First-principles data

* PmScSiO5 [P21/c]: r2SCAN+rVV10 volume 12.1 Å^3/atom
* Rh2SiSe5 [P-1]: r2SCAN+rVV10 volume 20.4 Å^3/atom
* chalcopyrite ZnGeAs2: r2SCAN+rVV10 volume 22.3 Å^3/atom; vs experimental value: volume = 22.40 Å³/atom (diffraction)
* Cu2SnO5 [Cmcm]: r2SCAN+rVV10 volume 11.5 Å^3/atom
* MgAl2SiO6 [R-3]: DFT-r2SCAN volume 8.5 Å^3/atom
* ZnRh2SnO6 [Pca21]: r2SCAN+rVV10 volume 10.6 Å^3/atom
* Mo2CoNiPt3 [P63/mmc]: DFT-r2SCAN volume 14.6 Å^3/atom
* PON [I212121]: DFT-r2SCAN volume 12.4 Å^3/atom